Calculated properties

MnV$_{11}$N$_{6}$H$_{2}$ (Pm, no. 6) by DFT-r2SCAN => atomic volume 9.4 A^3/atom
CaNiPd$_{2}$ (P4/mmm, no. 123), (111) surface plane by DFT-PBEsol => workfunction 3.26 eV
Rh2ZrS5 (R-3c) by r2SCAN+rVV10 => atomic volume 18.5 A^3/atom
Ga2V3S6 (P-3m1) by DFT-r2SCAN => shear modulus 23 GPa, elastic modulus 57 GPa
NiTi6N7 (C2/m) by PBEsol+DMFT at 600 K with a fixed double counting => share of the density of states projected onto magnetic ions at the poorer gap edge in dynamical mean-field theory (0 if there is no gap or a wide band sets it) 0.00 %
LiHg$_{2}$InS$_{4}$ (I-42m, no. 121) by r2SCAN+rVV10 => magnetic moment per atom 0.00 μ_B/atom
NaSbF$_{6}$ (Fm-3m, no. 225), (100) surface plane by DFT-r2SCAN => ionization potential 10.42 eV
Zn$_{3}$O$_{2}$(CO$_{3}$) (Pmn2$_{1}$, no. 31) by r2SCAN+rVV10 => magnetic moment per atom 0.00 μ_B/atom
Ca$_{3}$S$_{4}$ (P2/m, no. 10), spin-unpolarized by r2SCAN+rVV10 => crystallographic density D$_{x}$ 2.62 g/cm3, cohesive energy per atom 4.72 eV atom⁻¹
LiO$_{2}$ (Cccm, no. 66) by DFT-HSE06 => atomic volume 12.4 A^3/atom; vs experiment: LiO2 (Fm-3m): volume = 8.59 Å³/atom (diffraction)
AuHfTiO$_{5}$ (P2/m, no. 10) by r2SCAN+U => magnetic moment per atom 0.00 μ_B/atom
Ag$_{2}$OF (P-3m1, no. 164) by DFT-r2SCAN => formation energy from the elements -0.62 eV atom⁻¹
AsTeF (P-1, no. 2) by r2SCAN+rVV10 => atomic volume 23.1 A^3/atom
Cu$_{4}$(SO$_{4}$)Se (P-1, no. 2) by r2SCAN+rVV10 => formation energy from the elements -0.76 eV atom⁻¹
CuMoO$_{2}$ (R-3m, no. 166) by r2SCAN+U => formation energy from the elements -1.44 eV atom⁻¹
La$_{3}$Mn$_{2}$PN$_{4}$ (P4/mmm, no. 123) by DFT-r2SCAN => atomic volume 15.8 A^3/atom